Simulation summary

1. CsCl-type AgSc: LDA (remark: doubtful: it includes the strain energy of another functional's geometry) formation enthalpy -0.31 eV per atom; vs expt.: formation enthalpy -52.5 kJ/mol
2. LuN<sub>2</sub>Y(110) surface in #123, 7.1 Å film: LAK ionization energy 3.35 eV
3. Ni3Sn-type Mg<sub>0.75</sub>Cd<sub>0.25</sub>(0001) surface, 12.7 Å film: revPBE+D3(BJ) density of states within about 0.2 eV of the Fermi energy 0.391 states/eV per atom
4. ordered W<sub>0.5</sub>Mo<sub>0.5</sub>N(11-20) surface in #156, 4.4 Å film: r2SCAN specific surface energy 1.41 J/m^2